Within r²SCAN, CsKPdC2 in P3m1, no. 156 is found to have a ρ_calc of 3.72 g cm⁻³, a signed distance to the hull of all other phases (positive above) of 27 meV/atom and an E_coh of 4.20 eV per atom. Within Boltzmann equation in r²SCAN, Mg2Ta2V2O9 in P-3c1 (temperature: 300) (remark: without scattering by spins) is found to have a Tr(κL)/3 (r2SCAN, T = 300 K) of 9.1 W m-1 K-1, a minimum principal component of κph(300 K) from the BTE at the r²SCAN level of 8.91 W m-1 K-1 and a max/min LTC anisotropy at 300 K (DFT-r2SCAN + BTE) of 1.02. Lu3As2Se in Immm, no. 71 was studied in r²SCAN+rVV10, where its bulk modulus K equals 91 GPa. Within Boltzmann equation in PET-MAD, on a structure that the potential relaxed and DFT didn't, LiLuPt3Be13 in P3m1 (temperature: 300) is found to have a relative weight of the Wigner coherence term in κ_lat at 300 K (BTE with an ML interatomic potential) of 9.90 %, a four-phonon scattering fraction for heat-carrying phonons at 300 K (BTE, MLIP) of 5.3 %, a mean free path above which phonons carry half of the heat at 300 K (Boltzmann transport, machine-learned potential) of 24.3 nm, a MLIP lattice thermal conductivity in the a direction at 300 K from the phonon BTE of 4.09 W m-1 K-1, a κ_lat along the b axis at 300 K from the phonon Boltzmann equation with a machine-learned potential of 4.09 W m-1 K-1 and a c-axis lattice thermal conductivity at 300 K from the Boltzmann transport equation with a machine-learned potential of 2.63 W m-1 K-1. antiperovskite Fe3PdN was studied in r²SCAN, where its maximum local moment m_max equals 2.70 μ_B, its saturation magnetic polarisation Js equals 1.80 T, its absolute value of the spin polarization at EF equals 80 % and its magnetic energy difference ΔE = E_other − EFM (lowest-energy other order) equals 115 meV per magnetic atom. MgHg3As16 in P1, no. 1 (temperature: 600, bands: hse06, carriers: holes, doping: 19) was studied in r²SCAN's bands fitted to HSE06's (with spin-orbit coupling), where its Eg of the adopted band structure in HSE06 with spin-orbit interaction equals 0.97 eV. Within HSE06, CsLu(SeO3)Br2 in P2_1/c, no. 14 is found to have an atomic volume of 27 A^3/atom. Within HSE06, Zn3Ge2Te5 in Cm, no. 8 is found to have a calculated bandgap of 1.3 eV. Within DD-r²SCANH with spin-orbit coupling, Rb2TlP7 in P1, no. 1 is found to have an excess of the smallest direct bandgap over the fundamental bandgap at the DD-r2SCANH level of 0.15 eV. PbPt2Te3 in P-3m1 was studied in r²SCAN+rVV10, where its ρ_calc equals 10.50 g cm⁻³, its signed distance to the hull of all other phases (positive above) equals -8 meV/atom, its E_coh equals 4.20 eV per atom and its density of states at the Fermi energy equals 0.45 per eV per atom. Within rev-vdW-DF2, Cs4Ba3Bi(CO3)4SeF3 in Pmm2, no. 25 is found to have a net spin moment of 0.0 μB per atom. Within r²SCAN+rVV10, a (10-12) slab of Ba3Sr3Ag4Te14 in P6_3/m, no. 176 is found to have an E_vac − E_VBM of 4.6 eV. Mg7Cd3Se2S8 in P3m1, no. 156 was studied in r²SCAN, where its bulk modulus K equals 57 GPa. CaCo2B2 in I4/mmm, no. 139 was studied in r²SCAN, where its calculated bandgap equals 0.0 eV. LiPd2Cu2 in I4/mmm was studied in r²SCAN, where its bulk modulus K equals 120 GPa. Within r²SCAN, CsIr3Te8 in Cm, no. 8 (no spin) is found to have an atomic volume of 32 A^3/atom. Within r²SCAN, the (116) surface of Mn3Al5 in I4/mmm is found to have an electron work function of 4.4 eV. Cu4SnAs4P6 in R3m was studied in r²SCAN, where its ρ_calc equals 4.68 g cm⁻³, its signed distance to the hull of all other phases (positive above) equals 74 meV/atom and its E_coh equals 3.43 eV per atom. Within r²SCAN's bands fitted to HSE06's (with spin-orbit coupling), HgCd3Se8 in R-3, no. 148 (temperature: 600, bands: hse06, carriers: electrons, doping: 19) is found to have an Eg of the adopted band structure in HSE06 with spin-orbit interaction of 1.08 eV. Within r²SCAN, Al2B5 in C2/m is found to have a bulk modulus K of 178 GPa. Within DD-RSH-CAM with spin-orbit coupling, hafnon (HfSiO4) is found to have a calculated energy by which the lowest direct gap exceeds the band gap with the DD-RSH-CAM functional of 0.41 eV. Within r²SCAN, CsMg6Al5Te14 in P1, no. 1 is found to have an atomic volume of 34 A^3/atom. Within PBEsol, Mg4PdCu in I422, no. 97 is found to have an electron-phonon resistivity at 300 K along the direction of highest conductivity of 5.43 micro-ohm cm, a ratio of the resistivity along the least conductive direction to that along the most conductive of 1.36, a phonon-limited electrical resistivity at 77 K from the Ziman formula of 0.91 micro-ohm cm, a phonon-limited (1/ρ)(dρ/dT) at T = 300 K of 0.366 % per K, an electron mean free time in the Drude model at 300 K of 18.4 fs and a plasma frequency (PBEsol) of 6.69 eV. Within r²SCAN, Ta2NiRuB4 in Cm is found to have a net spin moment of 0.0 μB per atom. LiSeH in P-3m1, no. 164 was studied in r²SCAN+rVV10, where its formation energy from the elements equals -0.6 eV per atom. rock-salt PbTe in Fm-3m was studied in r²SCAN+rVV10, where its atomic volume equals 34 A^3/atom. As measured, it has a volume of 33.61 Å³/atom (298 K, diffraction). Within r²SCAN+U, TbBiV2W2O12 in P2_1, no. 4 (temperature: 300) (remark: without scattering by spins) is found to have a maximum directional κL at 300 K from the r2SCAN+U phonon Boltzmann transport equation of 3.92 W m-1 K-1, an average κL at 300 K without isotope scattering (r2SCAN+U, phonon BTE) of 3.09 W m-1 K-1, a κL along a at 300 K (BTE, r2SCAN+U) of 2.89 W m-1 K-1, a b-axis κL at 300 K from the phonon BTE with r2SCAN+U of 3.92 W m-1 K-1 and a phonon thermal conductivity in the c direction at 300 K from the BTE with r2SCAN+U force constants of 2.46 W m-1 K-1. Th2Hf2P2O5 in I4/mmm, no. 139 was studied in r²SCAN, where its bulk modulus K equals 155 GPa. K4Cu3O2(BO3) in P21/m was studied in r²SCAN+U, where its shear modulus equals 13 GPa and its modulus of elasticity in tension equals 33 GPa. B2OS2 in Cmc2_1, no. 36 was studied in HSE06, where its net spin moment equals 0.0 μB per atom. A (111) slab of Ni2B in Fm-3m, no. 225 (no spin) was studied in r²SCAN, where its electron work function equals 4.6 eV. Within r²SCAN, CaY4PtAu9 in I4mm, no. 107 is found to have a ρ_calc of 12.60 g cm⁻³, a signed distance to the hull of all other phases (positive above) of 27 meV/atom, an E_coh of 4.56 eV per atom and a density of states at the Fermi energy of 0.36 per eV per atom.